α-GeSe (space group Pnma, orthorhombic), ultrathin sheet, 1 layer thick
functional: LDA
electron affinity: 3.71 eV
expt.: GeSe (Pnma): electron affinity = 4.27 eV (ionisation energy less the band gap)

SnPtS4 (space group P2/m), sheet, 1 layer
functional: optB86b-vdW
electron affinity: 5.02 eV

cuprite (Cu₂O), (111) facet, 9.7 Å thick film
functional: PBEsol
electron affinity: 4.28 eV
expt.: Cu2O (Pn-3m): electron affinity = 3.1 eV (approximate value)

MgO, (001)-oriented film, approx. thickness 10 Å, Ge instead of the outermost Mg
functional: optB86b-vdW
electron affinity: 3.37 eV

(110) CsTlClI surface (space group P4mm, tetragonal), 10.2 Å thick film
functional: HSE06@PBE
electron affinity: 1.87 eV

As4Se3S3, sheet
functional: LDA
remark: doubtful: it relaxed to a cell whose proportions differ from the given one's by over 8%
electron affinity: 3.89 eV

(112̄0) ferroelectric LiNbO₃ surface, 10.4 Å thick film
functional: r2SCAN
electron affinity: 3.65 eV
expt.: LiNbO3 (R3c): electron affinity = 1.5 eV

(112̄0) SnCdTe₂ surface (space group R3̄m, rhombohedral), 8.7 Å thick film
functional: PBEsol
electron affinity: 4.40 eV

(112̄0) CuSi₂P₃ surface (space group P3m1, trigonal), 3.8 Å thick film
functional: LDA
electron affinity: 4.52 eV

(112̄0) MgZn₃O₄ surface (space group P3m1, trigonal), 8.2 Å thick film
functional: PBE
electron affinity: 4.16 eV

(112̄0) InGaN₂ surface (space group R3m, rhombohedral), 8.5 Å thick film
functional: HSE06@PBE
electron affinity: 4.64 eV

zinc-blende AlP (space group F-43m), (110) surface, 3.8 Å film
functional: PBE
electron affinity: 3.78 eV

InSbSe₃ (space group R3m, rhombohedral), ultrathin sheet, 1 layer thick
functional: MS2
remark: doubtful
electron affinity: 4.52 eV

In3Ga2As5 (space group Cm), (11-20) surface, 8.4 Å film
functional: WC
electron affinity: 3.86 eV

(101̄0) wurtzite CdO surface, 15.7 Å thick film
functional: PBE+D3(BJ)
electron affinity: 5.28 eV

(001) rock-salt RbCl surface, 10.0 Å thick film
functional: MS2
electron affinity: 0.87 eV
expt.: RbCl (Fm-3m): electron affinity = 0.5 eV (film, photoelectric yield with synchrotron radiation)

(100) Sc₂GaN₃ surface (space group Cmc2₁, orthorhombic), 5.4 Å thick film
functional: PBEsol
electron affinity: 2.14 eV

(100) MnSeO₃ surface (space group Pnma, orthorhombic), 6.0 Å thick film
functional: LDA
remark: not the ground state
electron affinity: 4.44 eV

(112̄0) SnSi₂Ge₃ surface (space group P3m1, trigonal), H-terminated 4.1 Å slab
functional: PBEsol
electron affinity: 3.01 eV

γ-ZnCl₂, ultrathin sheet, 3 monolayers
functional: HSE06@PBE
electron affinity: 3.32 eV

(100) HfGeO₄ surface (space group Cmmm, orthorhombic), 12.9 Å thick film
functional: PBEsol
electron affinity: 6.87 eV

InGaSbAs (space group R3m), (11-20) surface, 8.6 Å film
functional: PBE+D3(BJ)
electron affinity: 3.83 eV

SbOBr (space group P4/nmm, tetragonal), ultrathin sheet, 2 monolayers
functional: HSE06
electron affinity: 4.86 eV

(010) α-PbO2-type TiO₂ surface, 8.1 Å thick film
functional: LDA
electron affinity: 4.86 eV
expt.: TiO2 (phase not stated): electron affinity = 3.9 eV

(010) In₂AlN₃ surface (space group Imm2, orthorhombic), 10.2 Å thick film
functional: PBE
electron affinity: 4.37 eV

SiH (space group P-3m1), sheet, 4 layers
functional: PBEsol+D3
electron affinity: 3.06 eV

(112̄0) Al₂GaP₂As surface (space group P3m1, trigonal), 3.9 Å thick film
functional: HSE06+D3(BJ)
electron affinity: 3.43 eV

PbSnO2 (space group P4mm), sheet, 2 layers
functional: rev-vdW-DF2
remark: doubtful
electron affinity: 4.52 eV

(010) Sc₄AlInN₆ surface (space group Cmmm, orthorhombic), 6.7 Å thick film
functional: PBEsol
electron affinity: 2.86 eV

(112̄0) InBP₂ surface (space group P3m1, trigonal), 3.6 Å thick film
functional: PBE
electron affinity: 4.40 eV

Ge₂SSe (space group Pmc2₁, orthorhombic), ultrathin sheet, 2 monolayers
functional: PBEsol
remark: doubtful
electron affinity: 3.53 eV

(112̄0) ScAlN₂ surface (space group P3m1, trigonal), 10.0 Å thick film
functional: PBE
electron affinity: 2.09 eV